Simulation summary

Compound	Symmetry	Case	Theory	Result	measured
monoclinic Cs₂Ti₂Sb₂O	C2/m	j: 0.1, double counting: fixed, kelvin: 600	PBEsol+DMFT at 600 K with J = 0.1 eV and a fixed double counting, paramagnetic	paramagnet's gap by DMFT 0.0 eV; mass enhancement by DMFT 1.6; electronic heat capacity coefficient γ by DMFT, per formula unit 21.8 mJ/(mol K²); paramagnet's largest lasting local moment along one axis by DMFT 0.4 μB; largest instantaneous local moment along one axis by DMFT 1.42 μB	-
BaIrP	P213	-	hybrid DFT (HSE06)	calculated band gap 0.00 eV	-
orthorhombic ScAuZn	Cmcm	-	DFT (r2SCAN)	formation energy -0.67 eV per atom	-
tetragonal AgAlTe₂	P4̄m2	-	hybrid DFT (HSE06)	calculated band gap 1.43 eV	AgAlTe2 (I-42d): band gap 2.27 eV (300 K, room-temperature measurement quoted from Tell et al.)
monoclinic ordered CuFeTe₀.₅S₁.₅	C2	-	DFT (r2SCAN)	formation energy -0.41 eV per atom	-
hexagonal Zr₅Sn₃S	P6₃/mcm	-	DFT (r2SCAN)	formation energy -0.98 eV per atom	-
trigonal LiCdI₃	P3m1	-	r²SCAN+rVV10, harmonic	lowest optical phonon at Γ (negative if imaginary) by r2SCAN 23 cm⁻¹; highest phonon at Γ without the LO shift by r2SCAN 348 cm⁻¹; lowest phonon among the waves that double the cell (negative if imaginary) by r2SCAN 12 cm⁻¹; most imaginary phonon (negative, or 0 if there is none) by r2SCAN 0 cm⁻¹; top of the phonon spectrum by r2SCAN 382 cm⁻¹; mean phonon frequency by r2SCAN 119 cm⁻¹	-
monoclinic NaMnF₅	C2/m	-	DFT (r2SCAN)	calculated least direct gap 1.90 eV	-